Simulation summary

When rhombohedral AuIr2Sc4 (#166) is calculated with r2SCAN, the unit cell dimension a is 4.586 Å and the unit-cell edge length c is 22.17 Å.
We ran r2SCAN on Mg2RuPt9 (P4/mmm) and found that its unit cell dimension a is 3.909 Å and its unit-cell edge length c is 11.82 Å.
We ran r2SCAN on calcium on the tantalum site (Ca_Ta) in rock-salt tantalum carbide (#225) (1 in 27) and found that its unit cell dimension a is 4.475 Å, its average distance from the impurity site to the 6 nearest atoms is 2.327 Å and its relative variation of the volume per atom is 0.844 %.
When trigonal Bi2Pd4Sb2Sr3 (#164) is calculated with r2SCAN, the unit cell dimension a is 4.793 Å and the unit-cell edge length c is 14.22 Å.
We ran r²SCAN+rVV10 on orthorhombic Cl2IV (#63) and found that its unit cell dimension a is 10.77 Å, its lattice constant b is 6.919 Å, its unit-cell edge length c is 6.063 Å, its D_calc is 3.659 g cm⁻³, its average nearest-neighbour interatomic distance is 2.464 Å and its mean V–neighbor distance (4 nearest neighbors) is 2.369 Å.
We ran r2SCAN on barium on the yttrium site (Ba_Y) in monoclinic OSe2VY (#12) (1 in 6) and found that its unit cell dimension a is 11.57 Å, its lattice constant b is 3.767 Å, its unit-cell edge length c is 8.505 Å, its average distance from the impurity site to the 3 nearest atoms is 2.639 Å and its relative variation of the volume per atom is 2.714 %.
When triclinic As3In6N2P (#1) is calculated with r2SCAN, the unit cell dimension a is 4.004 Å, the lattice constant b is 7.035 Å and the unit-cell edge length c is 10.67 Å.
When yttrium on the lanthanum site (Y_La) (site 1 of 2) in orthorhombic Ca3La3Sn4 (#38) (1 in 9) is calculated with r2SCAN, the unit cell dimension a is 4.734 Å, the lattice constant b is 11.69 Å, the unit-cell edge length c is 11.63 Å, the average distance from the impurity site to the 6 nearest atoms is 3.346 Å and the relative variation of the volume per atom is -1.023 %.
We ran r²SCAN+rVV10 on monoclinic PtS6SnZr (#8) and found that its unit cell dimension a is 18.28 Å, its lattice constant b is 3.627 Å, its unit-cell edge length c is 5.832 Å, its D_calc is 5.130 g cm⁻³, its average nearest-neighbour interatomic distance is 2.461 Å and its β (conventional cell) is 90.72 °.
When orthorhombic LaO6SrTi2 (#31) is calculated with r2SCAN, the unit cell dimension a is 7.836 Å, the lattice constant b is 5.544 Å and the unit-cell edge length c is 5.550 Å.
We ran PBEsol on Sc6FeTe2 (P-62m) and found that its unit cell dimension a is 7.613 Å and its unit-cell edge length c is 3.737 Å. Measurements on it find a = 7.683 Å (polycrystal, 295 K, powder X-ray diffraction).
We ran r2SCAN on rhombohedral F6PdSn (#148) and found that its unit cell dimension a is 5.276 Å and its unit-cell edge length c is 14.57 Å. In experiments on F6PdSn (R-3), c = 14.64 Å (LiSbF6 type).
When rhombohedral Cl6LiTiTl2 (#148) is calculated with r2SCAN, the unit cell dimension a is 7.023 Å, the unit-cell edge length c is 17.11 Å, the D_calc is 4.609 g cm⁻³, the average nearest-neighbour interatomic distance is 2.614 Å and the minimum interatomic distance is 2.421 Å.
We ran r2SCAN on zinc on the aluminum site (Zn_Al) (next to 3 Ni) in hexagonal Al6CoNi (#187) (16.7% Zn) and found that its unit cell dimension a is 4.131 Å, its unit-cell edge length c is 7.464 Å, its average distance from the impurity site to the 3 nearest atoms is 2.385 Å and its relative variation of the volume per atom is -0.660 %.
When a sheet of S3SeSnTi is calculated with HSE06, the unit cell dimension a is 3.581 Å, the lattice constant b is 12.48 Å and the thickness t measured between outermost atomic centres is 3.109 Å.
We ran r2SCAN on β-cristobalite silica (#227) and found that its unit cell dimension a is 7.403 Å, its D_calc is 1.967 g cm⁻³, its average nearest-neighbour interatomic distance is 1.603 Å and its mean Si–neighbor distance (4 nearest neighbors) is 1.603 Å. Experimentally, it has a = 7.16 Å (α-cristobalite (cubic), high-temperature cubic form) and a density of 2.2 g/cm³ (β-cristobalite (high), high-temperature phase).